1. Ga2AlN3 (P3m1, no. 156): GGA-PBEsol volume 11 Å³/atom
2. ordered InP0.5As0.25Sb0.25 (Cm, no. 8): PBE+D3 volume 29 Å³/atom
3. arsenopyrite (iron arsenic sulfide): DFT-LDA volume 14 Å³/atom; vs expt.: volume = 14.62 Å³/atom (diffraction)
4. Sr4FeWO8 (Cmmm, no. 65): PBE+U volume 15 Å³/atom
5. Mo3SnTe8 (Pmm2, no. 25): rev-vdW-DF2 volume 27 Å³/atom
6. ordered BaZr0.5Ti0.5O3 (Fm-3m, no. 225), relaxed from R3m: WC volume 14 Å³/atom
7. rock-salt titanium carbide (Fm-3m, no. 225), under 7.5 GPa pressure: AM05 volume 10 Å³/atom; vs expt.: TiC (Fm-3m) at ambient pressure: volume = 10.13 Å³/atom (diffraction)
8. NiAg3 (P4/mmm): GGA-PBEsol volume 15 Å³/atom